DFT results

1. Mo₃Co₃SnGeSi₂ in Pm: WC (remark: doubtful: it includes the strain energy of another functional's geometry) ΔHf -0.1 eV per atom
2. Pd₂InAs in Pmn2₁: DFT-LDA density 9.817 g/cm3, mean distance to the closest neighbouring atom 2.557 Å, a-axis length 3.544 Å, lattice parameter b 6.184 Å, cell parameter along the c axis 6.215 Å, Pd-site bond length averaged over the 9 nearest neighbours 2.724 Å
3. LiSbOSe in R3m: r²SCAN conduction-band effective mass 0.41 m₀
4. Au₃Ag₂Cu₂Al₂ in P3m1, under 1.5 GPa pressure: DFT-LDA computed band-gap energy 0.0 eV
5. ZnSnPAs in I2₁2₁2₁, -0.75% axial strain in the [001] direction: SevenNet-l3i5 (machine-learned potential) elastic strain energy 0.214 meV/atom, uniaxial stress (tension positive) -0.362 GPa
6. ordered In₀.₅Ga₀.₅N in P4̄m2, +4.5% axial strain in the [001] direction: HSE06@PBE computed band-gap energy 1.2 eV [measured: In0.5Ga0.5N (alloy, wurtzite, P63mc): band gap 1.75 eV (film, 295 K, optical absorption)]
7. RbKVSb in Pbcm: GGA-PBE a-axis length 7.097 Å, lattice parameter b 14.23 Å, cell parameter along the c axis 6.106 Å
8. Na₂LaBiSb in P4/nmm: r²SCAN computed band-gap energy 0.0 eV
9. Li7BiO6 in R3, on the lattice of Li7NbO6: GGA-PBEsol B0 113 GPa
10. ordered In₀.₆Al₀.₄P in R3m, +1.2% (0001) biaxial strain: GFN1-xTB (tight binding) volume 25 Å^3/atom
11. In₂NP in P6̄m2: DFT-LDA Fermi velocity averaged over the Fermi surface 2.433 10⁵ m/s
12. La2ScGaO6 in Fm-3m: AM05 computed minimum vertical band gap 3.097 eV
13. InAlSb2 in Pmn21: GGA-PBEsol a-axis length 4.473 Å, lattice parameter b 7.733 Å, cell parameter along the c axis 7.351 Å, density 5.033 g/cm3, mean distance to the closest neighbouring atom 2.701 Å, minimum distance from In to its nearest neighbors 2.793 Å
14. In₂HfZrSi₂ in P3̄m1, under 8 GPa pressure: WC density of states within about 0.2 eV of the Fermi energy 0.661 states/eV per atom
15. HfCl₄ in P2/c, +1% axial strain in the [100] direction: DFT-LDA elastic strain energy 0.205 meV/atom, uniaxial stress (tension positive) 0.281 GPa
16. SnGe in P63mc, +1.6% uniaxial strain along [11-20]: PET-OMat-S (machine-learned potential) (remark: without LO-TO splitting) top zone-centre optical mode 220 cm⁻¹